Simulation summary

HISS predicts that ZnAl2SiN4 (space group Pmn21) has a calculated E_g (HISS) of 6.16 eV and a calculated E_g^dir − E_g (HISS) of 0.15 eV.

HISS gives Zn3WN4 (space group P-43m) a calculated E_g (HISS) of 3.70 eV and a calculated E_g^dir − E_g (HISS) of 0.52 eV. When Zn3WN4 (Pmn21) is measured, the band gap is 4.0 eV (powder, diffuse reflectance).

HISS gives zinc-blende GaSb (space group F-43m) a calculated E_g (HISS) of 1.20 eV and a calculated E_g^dir − E_g (HISS) of 0.00 eV. In the lab, GaSb (F-43m) shows a band gap of 0.67 eV (direct).

HISS gives Cd2Si3Se7S (space group P1) a calculated E_g (HISS) of 3.35 eV and a calculated E_g^dir − E_g (HISS) of 0.00 eV.

HISS gives ZnAl2GeN4 (space group I-4) a calculated E_g (HISS) of 5.03 eV and a calculated E_g^dir − E_g (HISS) of 0.00 eV.